Simulation summary

PBE run on Li₂TiMoO₆ [R3, no. 146] finished: static dielectric constant = 33.0
PBE run on 2H-GaCuO2 [P63/mmc] finished: static dielectric constant = 10.6
PBEsol run on PbSi₅N₈ [R-3m, no. 166], +3% isotropic strain within the (0001) plane (remark: doubtful) finished: static dielectric constant = 17.6
PBE run on tetragonal PbTiO3 [P4mm], +0.8% uniaxial strain along [001] finished: static dielectric constant = 32.0; vs observed: unstrained PbTiO3 (P4mm): static permittivity 190 (298 K)
LDA run on ordered Mg₀.₅Zn₀.₅O [P-4m2, no. 115], [100]–[001] shear strain: +3.6% finished: static dielectric constant = 7.1
PBEsol run on RbLaS₂ [R-3m, no. 166], -2.4% isotropic strain within the (10-10) plane finished: static dielectric constant = 12.1
PBEsol run on parascandolaite (potassium magnesium fluoride), +3% [110] uniaxial strain finished: static dielectric constant = 7.1; vs observed: unstrained KMgF3 (Pm-3m): static permittivity 5.39 (single crystal, infrared reflectivity at room temperature)
PBEsol run on spinel Y₂CdS₄ (remark: doubtful) finished: static dielectric constant = 14.3
PBEsol run on SnS (tin monosulfide) [Pnma, no. 62], -2.4% isotropic strain within the (010) plane (remark: doubtful) finished: static dielectric constant = 58.1; vs observed: unstrained SnS (orthorhombic, distorted NaCl, Pnma): static permittivity 32
PBE run on cotunnite-type calcium hydride [Pnma, no. 62], under biaxial strain of -2.4% in the (010) plane, other dimensions fixed finished: static dielectric constant = 10.8
PBE run on orthorhombic tridymite (SiO2) [C2221] finished: static dielectric constant = 4.0; vs observed: SiO2 (amorphous, fused quartz): static permittivity 3.9 (at 1 MHz)
PW91 run on 3C-silicon carbide, under 5 GPa finished: static dielectric constant = 10.2; vs observed: SiC (3C, F-43m) at ambient pressure: static permittivity 10